DFT results

## tetragonal Sr2Pt4SbAs2 (No. 119)
r2SCAN meta-GGA results
volume: 22.0 Å³/atom

## monoclinic Hf6P2N (No. 12)
r2SCAN meta-GGA results
bulk modulus: 165 GPa

## hexagonal V2Cu3Sb4 (No. 194), spin polarization neglected
r2SCAN meta-GGA results
shear modulus: 54.5 GPa
Young's modulus: 141 GPa

## alpha-As4S4 (10-1) surface
r2SCAN+rVV10 results
surface energy: 0.18 J/m2

## monoclinic Y8GeSi7O28 (No. 8)
harmonic phonons in HSE06 (as a correction to r2SCAN's) results
lowest optical phonon at Γ (negative if imaginary) by HSE06: 55 cm⁻¹
highest phonon at Γ without the LO shift by HSE06: 1107 cm⁻¹
lowest phonon among the waves that double the cell (negative if imaginary) by HSE06: 56 cm⁻¹
most imaginary phonon (negative, or 0 if there is none) by HSE06: 0 cm⁻¹
top of the phonon spectrum by HSE06: 1141 cm⁻¹
mean phonon frequency by HSE06: 444 cm⁻¹

## monoclinic BiScO4 (No. 13)
r2SCAN meta-GGA results
shear modulus: 69 GPa
Young's modulus: 179 GPa

## ilmenite-type MgTiO3
r2SCAN+rVV10 results
volume: 10.2 Å³/atom
experiment: volume = 10.26 Å³/atom (diffraction)

## cubic LiPdGa2 (331) surface (No. 225)
r2SCAN meta-GGA results
remark: perhaps lowered by a distortion
surface energy: 0.82 J/m2

## Cu2MgO4 (I41/amd)
r2SCAN+U results
shear modulus: 28 GPa
Young's modulus: 77 GPa

## hexagonal BaCuBi (No. 194)
r2SCAN+rVV10 results
volume: 30.3 Å³/atom
experiment: volume = 30.43 Å³/atom (diffraction)

## monoclinic SrRh2Si9 (No. 15)
r2SCAN meta-GGA results
volume: 17.1 Å³/atom

## thortveitite-type Cd2As2O7
HSE06 with spin-orbit coupling where it matters, over all directions results
mean electron mass: 0.32 m_e

## rhombohedral NiV15Si8O56 (No. 146)
HSE06 hybrid DFT results
calculated band gap: 2.09 eV

## PbBi2Nb2O9 (Cmc21)
r2SCAN meta-GGA results
density: 8.04 g/cm³
energy above competing phases: 0 meV/atom
cohesive energy: 5.43 eV/atom

## monoclinic ordered TiGe0.5Si0.5 (No. 11), single antimony impurity atom
r2SCAN meta-GGA results
heat of solution of Sb: 1.25 eV
heat of solution of Sb at saturation: 1.25 eV
change of volume by one atom of Sb: 8.6 Å³

## hexagonal CaGa2P2 (No. 194)
r2SCAN meta-GGA results
net moment: 0.00 μB/atom